{"compound": "Fr2CdTe2", "space_group": "Ibam", "system": "In substituting for Cd, 1 in 6", "method": "r2SCAN", "substitution energy [eV]": 0.85}
{"compound": "monoclinic WPt3Ni", "space_group": "C2/c", "method": "BEEF-vdW", "density of states within about 0.2 eV of the Fermi level [states/eV per atom]": 0.836}
{"compound": "orthorhombic LaTaO4", "method": "HSE06", "lattice constant a [Å]": 3.940, "lattice constant b [Å]": 14.80, "lattice constant c [Å]": 5.636, "experimental value": "a = 3.946, b = 14.706, c = 5.664 Å (diffraction, on the paper's own axes)"}
{"compound": "tetragonal ZrO2", "system": "platinum dopant on a zirconium site (Pt_Zr), 1 of 16 replaced", "method": "GW (G₀W₀@PBEsol)", "theoretical widest gap near the Fermi level [eV]": 3.905, "theoretical gap between filled and empty levels [eV]": 3.905, "experimental value": "undoped ZrO2 (tetragonal, P42/nmc): band gap = 5.8 eV"}
{"compound": "rhombohedral BaRhCu2", "space_group": "R3m", "system": "(11-20) face, film thickness 6.4 Å", "method": "r²SCAN+SOC", "remark": "doubtful: it includes the strain energy of another functional's geometry", "surface energy [J/m2]": 1.03}
{"compound": "orthorhombic La2NiS", "space_group": "Cmcm", "method": "SevenNet-0 (machine-learned potential)", "lowest optical phonon at the zone centre (negative if imaginary) [cm⁻¹]": 12.76}
{"compound": "monoclinic AuAgBiSe3", "space_group": "P21/m", "method": "PBEsol", "density of states within about 0.4 eV of the Fermi level [states/eV per atom]": 0.393}
{"compound": "MAX-phase Nb2GaC", "system": "tungsten dopant on a niobium site (W_Nb), 1 of 16 replaced", "method": "PBEsol+DMFT", "largest lasting moment of a d shell in the paramagnet [μB]": 0.082, "largest instantaneous moment of a d shell [μB]": 1.694}
{"compound": "tetragonal LaIrAl6", "space_group": "P4/mmm", "system": "neutral iridium antisite on the lanthanum site (Ir_La), 32-atom supercell, referenced to the pure elements", "method": "vdW-DF-cx", "remark": "doubtful: it includes the strain energy of another functional's geometry", "formation energy [eV]": 4.45}
{"compound": "rhombohedral Zr2Ti2CrN5", "space_group": "R3m", "system": "neutral zirconium vacancy (V_Zr) (site 2 of 2), 40 atoms per supercell", "method": "r2SCAN", "remark": "doubtful", "net spin moment of the cell [μB]": 10.27}
{"compound": "Ga2Al5P7", "space_group": "Imm2", "system": "Si substituting for Ga, 1 in 4", "method": "LDA+U", "theoretical widest gap near the Fermi level [eV]": 1.178, "theoretical gap between filled and empty levels [eV]": 0.000}
{"compound": "triclinic Pd3Bi2MnO8", "space_group": "P-1", "system": "cadmium dopant on a bismuth site (Cd_Bi), 1 of 4 replaced", "method": "HSE06", "remark": "doubtful: it includes the strain energy of another functional's geometry", "substitution energy [eV]": 0.66}